Formula, Symmetry, System, Functional, Volume [Å3/atom], experiment
trigonal W2SnS6, P3m1, -, rev-vdW-DF2, 19.3, -
Pt4Cu3Al, I4/mmm, -, MACE-MPA-0 (machine-learned potential), 13.9, -
Mg2Zn2SSe3, P-421m, -, HSE06 hybrid DFT, 23.7, -
hexagonal Ti4InSn, P-6m2, -, SevenNet-0 (machine-learned potential), 18.6, -
tetragonal Zr2Ir, I4/mcm, -, r2SCAN meta-GGA, 20.4, -
Pb4Po3Te, Pm-3m, -, mBEEF, 35.4, -
rhombohedral NiTiO3, R32, "R32-type order, 12% pairs of dissimilar atoms", rigid-ion Morse (force field), 10.8, NiTiO3 (R-3): volume 10.11 Å³/atom (diffraction)
trigonal HfRuI6, P-31m, -, rev-vdW-DF2, 35.8, -
MgHg7S4Se4, P3m1, -, PET-OMat-S (machine-learned potential), 28.4, -
tetragonal LaAu2ZnSb, P4/nmm, -, DFT (PBEsol), 22.0, -
monoclinic In3Se2S2, C2/m, -, MACE-MPA-0 (machine-learned potential), 26.1, -
cubic Ir5NiSe8, F-43m, -, MACE-MPA-0 (machine-learned potential), 20.0, -